DFT results

| Crystal | Space group | System | measured | Theory | Remark | Result |
|---|---|---|---|---|---|---|
| CuCNO | R3m, No. 160 | - | - | MACE-MPA-0 (machine-learned potential) | - | lowest zone-center optical phonon frequency (negative if imaginary) -149.5 1/cm |
| LaCoPtSi2 | I-4m2 | on the lattice of LaCoCuSi2 | - | PBE | - | net magnetization 0.21 μB per atom |
| TiMoRu2 | P4/mmm, No. 123 | - | - | AM05 | - | formation energy per atom -0.24 eV atom⁻¹ |
| NbMo | Cmmm, No. 65 | - | - | PBEsol | - | near-Fermi-level density of states (DOS, window half-width ≈ 0.2 eV) 0.616 states/eV per atom; mean Fermi velocity ⟨v_F⟩ 7.808 10⁵ m/s; relative total energy (Cmm2 phase taken as zero) -14.34 meV/atom |
| V2GeO4F2 | Pnma, No. 62 | - | volume = 11.33 Å³/atom (diffraction) | r2SCAN | - | volume 11.3 A^3/atom |
| KAgTe | P4/nmm | +1.5% uniaxial strain along [100] | - | PBEsol | without LO-TO splitting | highest phonon wavenumber at q = 0 (without LO–TO splitting) 132 1/cm |
| Cd2SeTe | P3m1 | at 4 GPa | - | LDA | - | (V − V_0)/V_0 -6.511 % |
| MnCoNi2 | F-43m, No. 216 | - | - | PBE | - | ρ_calc 8.314 g/cc; mean NN distance 2.466 Å; unit cell dimension a 5.696 Å; mean bond length between the Mn site and its 8 nearest neighbours 2.466 Å |
| Ba4Zn2AsPBi2 | Cm | +1.5% biaxial strain in the (001) plane | - | PBE | - | theoretical E_gap 0.38 eV |
| SrYbMg4Sb4 | P2/m, No. 10 | - | - | PBEsol | - | volume 28.3 A^3/atom |
| GeSi3O8 | C2, No. 5 | - | - | PBE+D3(BJ) | - | theoretical E_gap 5.01 eV |
| Cu3TaAs2I2 | Cmm2, No. 35 | at 6 GPa | - | PBEsol | - | volume 21.0 A^3/atom |
| TaWMo2Si8 | Pmmm | - | - | PBEsol | - | near-Fermi-level density of states (DOS, window half-width ≈ 0.4 eV) 0.218 states/eV per atom |
| cubic CaRuO3 | Pm-3m, No. 221 | on the lattice of SrRuO3 | - | PBEsol | - | net magnetization 0.37 μB per atom |
| RbGeBr2I | P4/mmm, No. 123 | at 4 GPa | - | PBEsol | - | volume 30.8 A^3/atom |
| LiScF4 | R-3m, No. 166 | - | - | SevenNet-0 (machine-learned potential) | - | lowest zone-center optical phonon frequency (negative if imaginary) -160.1 1/cm |
| HfN | P63mc, No. 186 | at 5 GPa | HfN (Fm-3m) at ambient pressure: volume = 11.53 Å³/atom (diffraction) | PBEsol | - | volume 14.0 A^3/atom |
| Ga6AsN5 | P31m, No. 157 | -0.8% biaxial strain in the (0001) plane | - | LDA | - | theoretical minimum direct band gap 0.894 eV |
| SnWO5 | Cc, No. 9 | -2% uniaxial strain along [010] | - | PBEsol | doubtful | hole effective mass (harmonic mean over directions) 5.405 m_e |
| half-Heusler YPtSb | - | - | band gap = 0.16 eV (high-temperature resistivity) | GW (G0W0 from PBE) | - | theoretical minimum direct band gap 0.684 eV |
| SnPb2S3 | I4/mmm | - | - | SCAN | doubtful: the gap is so narrow that the bands may be crossed or inverted | theoretical minimum direct band gap 0.124 eV |
| PbCaF4 | R-3m, No. 166 | - | - | PET-MAD-S 1.6+D3(BJ) (machine-learned potential) | - | volume 15.3 A^3/atom |
| MgPb2TeO6 | Fm-3m, No. 225 | +0.5% biaxial strain in the (001) plane | - | HSE06@PBE | - | theoretical E_gap 3.86 eV |
| ZnSiN2 | P3m1 | +2% uniaxial strain along [0001], other dimensions held | - | HSE06 | - | theoretical minimum direct band gap 1.741 eV |